Within RPA@r2SCAN, tetragonal WO2 [#141] (remark: doubtful: it includes the strain energy of another functional's geometry) is found to have a formation energy of -1.8 eV per atom. Measurements on WO2 (P21/c) find a formation enthalpy of -570 kJ/mol (298 K).
Within EAM (force field), monoclinic Co3Cu2Al [#12] (remark: doubtful: it relaxed to a cell whose proportions differ from the given one's by over 8%) is found to have a bulk modulus of 98 GPa.
monoclinic In3AlP2Sb2 [#8] was studied in PET-MAD-S 1.6 (machine-learned potential), where its bulk modulus equals 55 GPa.
Within DFT (r2SCAN), SrMgF4 [Cmcm] is found to have a formation energy of -4.0 eV per atom.
Within DFT (PBEsol), trigonal MgCu2F6 [#162] is found to have a net magnetic moment of 0.2 μB per atom.
hexagonal Mn5Ni [#189] was studied in SevenNet-l3i5 (machine-learned potential), where its shear modulus (Hill average) equals 79.36 GPa, its Young's modulus (Hill average) equals 221.4 GPa, its elastic constant C11 equals 470.0 GPa, its elastic constant C12 equals 322.3 GPa, its elastic constant C13 equals 261.6 GPa and its elastic constant C33 equals 535.9 GPa.
trigonal In3As2Sb [#164] (uniaxial strain ε = +2.4% along [0001]) was studied in MS-B86bl, where its volume equals 25 Å³ per atom.
rhombohedral ordered InAs0.2Sb0.8 [#160] ((0001)-plane biaxial strain: +3%) was studied in r2SCAN+rVV10 (remark: doubtful: the gap is so narrow that the bands may be crossed or inverted), where its calculated smallest direct gap equals 0.159 eV.
tetragonal ordered Sr0.25Ca0.75Mg [#123] was studied in vdW-DF-cx, where its lowest optical phonon at the zone centre (negative if imaginary) equals 66.37 cm⁻¹.
trigonal Ti5Mo4 [#164] was studied in DFT (LDA), where its density of states within about 0.2 eV of the Fermi level equals 1.194 states/eV per atom.
Within hybrid DFT (HSE06), Sr2ZrPt3Sb4 [P-4m2] (-1.2% biaxial strain in the (001) plane) is found to have a density of states within about 0.2 eV of the Fermi level of 0.380 states/eV per atom.
Within WC, Cu2GaTiS4 [I-4] (on the lattice of Cu2GaAlS4) is found to have a net magnetic moment of 0.1 μB per atom.
cubic MgRh2S4 [#227] (in the unit cell of MnRh2S4) was studied in vdW-DF2, where its calculated band gap equals 0.9 eV.
EuFCl [P4/nmm] was studied in hybrid DFT (HSE06), where its net magnetic moment equals 2.3 μB per atom.
Within WC, wurtzite InN (remark: without LO-TO splitting) is found to have a highest zone-center phonon frequency of 564 cm⁻¹. In experiments on InN (F-43m), the highest zone-centre phonon is 457 cm⁻¹ (film, Raman scattering).
Within DFT (PBEsol), InAlS3 [P63/mmc] (-2% biaxial strain in the (10-10) plane) (remark: without LO-TO splitting) is found to have a highest zone-center phonon frequency of 445 cm⁻¹.